Computed values

ordered WSe1.5Te0.5 (Imm2), biaxially strained by -1% in the (010) plane by PBE+D3(BJ) => unit-cell parameter a 3.302 angstrom, length of lattice vector b 26.34 angstrom, c-axis length 5.710 angstrom, density 9.794 g/cm3, mean nearest-neighbour (NN) spacing 2.562 angstrom, shortest Se–neighbor distance in the first coordination shell 2.526 angstrom
β-Ge3N4 (P63/m) by PBEsol => unit-cell parameter a 8.051 angstrom, c-axis length 3.082 angstrom, density 5.258 g/cm3, mean nearest-neighbour (NN) spacing 1.836 angstrom; vs measured: a = 8.038, c = 3.074 Å (powder); Ge3N4 (phase not stated): density 5.25 g/cm³ (300 K)
WPCl (P-6m2), at 1 GPa by rev-vdW-DF2 => unit-cell parameter a 3.021 angstrom, c-axis length 13.04 angstrom, density 8.065 g/cm3, mean nearest-neighbour (NN) spacing 2.510 angstrom
Ba2RuPbO6 (P4/mmm) by PBEsol => unit-cell parameter a 4.174 angstrom, c-axis length 8.410 angstrom, density 7.696 g/cm3, mean nearest-neighbour (NN) spacing 2.195 angstrom
h-BN (P63/mmc), pressure: 1 GPa by rev-vdW-DF2 => unit-cell parameter a 2.508 angstrom, c-axis length 6.390 angstrom, density 2.369 g/cm3, mean nearest-neighbour (NN) spacing 1.448 angstrom, shortest N–neighbor distance in the first coordination shell 1.448 angstrom, maximum first-shell bond length around nitrogen 1.448 angstrom; vs measured: BN (hexagonal layered, AA' stacking, P63/mmc) at ambient pressure: a = 2.507, c = 6.671 Å (300 K, synchrotron powder XRD); BN (hexagonal, P63/mmc) at ambient pressure: density 2.27 g/cm³ (theoretical density)
Zr2Ti2CrN5 (Immm), uniaxial strain ε = +3% along [100] by PBEsol => unit-cell parameter a 3.170 angstrom, length of lattice vector b 4.347 angstrom, c-axis length 15.20 angstrom, density 6.346 g/cm3, mean nearest-neighbour (NN) spacing 2.148 angstrom, shortest Cr–neighbor distance in the first coordination shell 2.170 angstrom
InSnTe2 (P4/mmm), biaxially strained by -1% in the (001) plane by r2SCAN => unit-cell parameter a 4.421 angstrom, c-axis length 6.366 angstrom, density 6.524 g/cm3, mean nearest-neighbour (NN) spacing 3.126 angstrom, shortest Te–neighbor distance in the first coordination shell 3.126 angstrom, maximum first-shell bond length around tellurium 3.183 angstrom
GeS (R3m), +2% uniaxial strain along [0001] by PBEsol => unit-cell parameter a 3.745 angstrom, c-axis length 9.661 angstrom, density 4.445 g/cm3, mean nearest-neighbour (NN) spacing 2.543 angstrom, shortest Ge–neighbor distance in the first coordination shell 2.543 angstrom, mean transverse strain ε_trans -0.415 %; vs measured: unstrained GeS (amorphous): density 3.31 g/cm³ (freshly precipitated powder)
cubic Laves phase DyAl2 by PBEsol => unit-cell parameter a 7.791 angstrom, density 6.080 g/cm3, mean nearest-neighbour (NN) spacing 2.913 angstrom; vs measured: a = 7.84 Å (powder), density 5.965 g/cm³ (X-ray density)
MnCr2VO8 (C2/m) by PBE+U => unit-cell parameter a 9.961 angstrom, length of lattice vector b 8.984 angstrom, c-axis length 6.877 angstrom, β angle of the conventional unit cell 106.6 °
beta-LiAl (Fd-3m), +1% biaxial strain in the (111) plane by PBEsol => unit-cell parameter a 6.357 angstrom, density 1.754 g/cm3, mean nearest-neighbour (NN) spacing 2.728 angstrom, shortest Al–neighbor distance in the first coordination shell 2.731 angstrom, maximum first-shell bond length around aluminum 2.760 angstrom, relative change in the (111) interplanar spacing -0.256 %; vs measured: unstrained LiAl (δ, cubic, Fd-3m): density 1.725 g/cm³; unstrained LiAl (B32 (NaTl type), Fd-3m): a = 6.36 Å
Rb3Cl2Br (P-6m2), uniaxial strain ε = +2.4% along [0001] by PBE => unit-cell parameter a 4.640 angstrom, c-axis length 12.82 angstrom, density 2.830 g/cm3, mean nearest-neighbour (NN) spacing 3.406 angstrom, shortest Br–neighbor distance in the first coordination shell 3.487 angstrom, maximum first-shell bond length around bromine 3.487 angstrom
PbTiO3 (P4mm), biaxially strained by +3.6% in the (001) plane by LDA => unit-cell parameter a 4.004 angstrom, c-axis length 3.868 angstrom, density 8.115 g/cm3, mean nearest-neighbour (NN) spacing 2.032 angstrom, shortest O–neighbor distance in the first coordination shell 1.799 angstrom, maximum first-shell bond length around oxygen 2.011 angstrom; vs measured: unstrained PbTiO3 (macedonite, tetragonal perovskite, P4mm): density 7.82 g/cm³; unstrained PbTiO3 (tetragonal, P4mm): a = 3.902, c = 4.147 Å
SnSi5C4Ge2 (P3m1), uniaxial strain ε = -1.2% along [1-100] by PBE => unit-cell parameter a 3.382 angstrom, c-axis length 17.46 angstrom, density 4.313 g/cm3, mean nearest-neighbour (NN) spacing 1.989 angstrom, shortest Sn–neighbor distance in the first coordination shell 2.128 angstrom, maximum first-shell bond length around tin 2.131 angstrom
La3YO6 (P3m1), uniaxial strain ε = -3% along [1-100] by PBE => unit-cell parameter a 3.820 angstrom, c-axis length 12.32 angstrom, density 6.255 g/cm3, mean nearest-neighbour (NN) spacing 2.351 angstrom, shortest La–neighbor distance in the first coordination shell 2.324 angstrom, maximum first-shell bond length around lanthanum 2.739 angstrom
TaVN2 (Imm2), uniaxial strain ε = -4.5% along [010] by PBE => unit-cell parameter a 2.901 angstrom, length of lattice vector b 10.63 angstrom, c-axis length 4.981 angstrom, density 11.24 g/cm3, mean nearest-neighbour (NN) spacing 2.096 angstrom, shortest V–neighbor distance in the first coordination shell 2.094 angstrom
Ge2TeSe (R3m) by PBEsol => unit-cell parameter a 4.047 angstrom, c-axis length 40.60 angstrom, density 6.087 g/cm3, mean nearest-neighbour (NN) spacing 2.748 angstrom, shortest Ge–neighbor distance in the first coordination shell 2.682 angstrom, maximum first-shell bond length around germanium 3.098 angstrom
ZrSi4GeN8 (I-4), biaxially strained by +1.6% in the (001) plane by r2SCAN => unit-cell parameter a 6.860 angstrom, c-axis length 6.422 angstrom, density 4.267 g/cm3, mean nearest-neighbour (NN) spacing 1.769 angstrom, shortest Ge–neighbor distance in the first coordination shell 1.915 angstrom, maximum first-shell bond length around germanium 1.915 angstrom
Sc2AlGaO6 (Cm), biaxially strained by -2.4% in the (010) plane by PBE => unit-cell parameter a 11.67 angstrom, length of lattice vector b 3.132 angstrom, c-axis length 6.254 angstrom, density 4.290 g/cm3, mean nearest-neighbour (NN) spacing 1.923 angstrom, shortest Ga–neighbor distance in the first coordination shell 1.866 angstrom
GaB4P5 (Cm), biaxially strained by -1.2% in the (001) plane by PBEsol => unit-cell parameter a 10.87 angstrom, length of lattice vector b 3.262 angstrom, c-axis length 8.164 angstrom, density 3.493 g/cm3, mean nearest-neighbour (NN) spacing 1.987 angstrom, shortest P–neighbor distance in the first coordination shell 1.937 angstrom
Ca2MnCoO6 (P4/mmm) by PBEsol => unit-cell parameter a 5.276 angstrom, c-axis length 3.657 angstrom, density 4.731 g/cm3, mean nearest-neighbour (NN) spacing 1.998 angstrom
Ni3AlB6O15 (R3) by PBE+U => unit-cell parameter a 11.96 angstrom, c-axis length 6.550 angstrom
MnPtNi6 (Fm-3m) by PBEsol => unit-cell parameter a 7.125 angstrom, density 11.06 g/cm3, mean nearest-neighbour (NN) spacing 2.519 angstrom, shortest Ni–neighbor distance in the first coordination shell 2.519 angstrom, maximum first-shell bond length around nickel 2.519 angstrom
Al3P2As (P3m1), -2.4% uniaxial strain along [0001] by PBE => unit-cell parameter a 3.965 angstrom, c-axis length 9.435 angstrom, density 2.816 g/cm3, mean nearest-neighbour (NN) spacing 2.378 angstrom, shortest P–neighbor distance in the first coordination shell 2.357 angstrom, maximum first-shell bond length around phosphorus 2.401 angstrom
GeSi5 (Imm2), pressure: 4 GPa by PBEsol => unit-cell parameter a 3.818 angstrom, length of lattice vector b 11.44 angstrom, c-axis length 5.392 angstrom, density 3.004 g/cm3, mean nearest-neighbour (NN) spacing 2.327 angstrom, shortest Ge–neighbor distance in the first coordination shell 2.357 angstrom
Sr2HfNbO6 (P4/mmm), uniaxial strain ε = +2.25% along [001] by PBE => unit-cell parameter a 5.775 angstrom, c-axis length 4.192 angstrom, density 6.444 g/cm3, mean nearest-neighbour (NN) spacing 2.213 angstrom, shortest Sr–neighbor distance in the first coordination shell 2.888 angstrom, maximum first-shell bond length around strontium 2.926 angstrom
ScTaSb2Cl2 (P2/m), pressure: 2 GPa by PBE+D3(BJ) => unit-cell parameter a 6.395 angstrom, length of lattice vector b 3.112 angstrom, c-axis length 6.642 angstrom, density 6.810 g/cm3, mean nearest-neighbour (NN) spacing 2.621 angstrom, shortest Cl–neighbor distance in the first coordination shell 2.506 angstrom
Co3NiSi8 (C2/m), uniaxial strain ε = +1% along [010] by r2SCAN => unit-cell parameter a 12.48 angstrom, length of lattice vector b 3.799 angstrom, c-axis length 6.488 angstrom, density 5.049 g/cm3, mean nearest-neighbour (NN) spacing 2.294 angstrom, shortest Co–neighbor distance in the first coordination shell 2.284 angstrom
HfZr2O6 (P-3m1) by PBEsol => unit-cell parameter a 3.572 angstrom, c-axis length 8.750 angstrom, density 7.848 g/cm3, mean nearest-neighbour (NN) spacing 2.180 angstrom
HfZrO4 (Pc), +0.5% uniaxial strain along [001] by PBE => unit-cell parameter a 5.101 angstrom, length of lattice vector b 5.068 angstrom, c-axis length 5.321 angstrom, density 8.056 g/cm3, mean nearest-neighbour (NN) spacing 2.070 angstrom, shortest Hf–neighbor distance in the first coordination shell 2.043 angstrom
Li4Cr3MnO8 (P-1) by PBE+U => unit-cell parameter a 5.850 angstrom, length of lattice vector b 5.901 angstrom, c-axis length 5.934 angstrom
CaLaFe3O7 (Cmm2) by PBE+U => unit-cell parameter a 11.31 angstrom, length of lattice vector b 11.57 angstrom, c-axis length 5.371 angstrom